Computed values

r2SCAN predicts that Cu2O3 (Fdd2) has an atomic volume of 9.8 A^3/atom.

r2SCAN+rVV10 gives Cd2In2Se5 (Pm) an atomic volume of 27.9 A^3/atom.

r2SCAN gives α-Ni2SiO4 an atomic volume of 10.1 A^3/atom. In the lab, it shows a volume of 10.10 Å³/atom (298 K, diffraction).

r2SCAN predicts that BaNb2MoO6 (Cmcm) has an atomic volume of 14.6 A^3/atom.

r2SCAN gives Lu3Cu3Sb4 (I-43d) an atomic volume of 21.1 A^3/atom.

r2SCAN gives Ni2ZnSi (P4/mmm) an atomic volume of 11.3 A^3/atom.

r2SCAN+rVV10 gives Tl2Sn2Te3 (R-3m) an atomic volume of 33.0 A^3/atom.

r2SCAN+rVV10 predicts that tetragonal Sr2MgWO6 has an atomic volume of 12.2 A^3/atom.

HSE06+D3 gives TlIn3O3(OH)5F (Pmn21) an atomic volume of 10.0 A^3/atom.

r2SCAN predicts that Ti30WMo6N39 (P-31m) has an atomic volume of 9.7 A^3/atom.

r2SCAN+rVV10 predicts that Cs3K3Ba4Ta2O12 (C2/m) has an atomic volume of 18.8 A^3/atom.

revTPSS gives L12 ScPt3 an atomic volume of 15.5 A^3/atom. Experiment gives ScPt3 (Pm-3m) a volume of 15.50 Å³/atom (diffraction).

r2SCAN+rVV10 gives MgWN2 (R3m) an atomic volume of 9.7 A^3/atom.

r2SCANh gives Ag31N16S8O16I (P1) an atomic volume of 15.2 A^3/atom.

r2SCAN+rVV10 gives Ca3CdSe4 (I4/mmm) an atomic volume of 25.1 A^3/atom.

r2SCAN predicts that ScCuGaGe24Si32P5 (P1) (non-spin-polarized) has an atomic volume of 21.1 A^3/atom.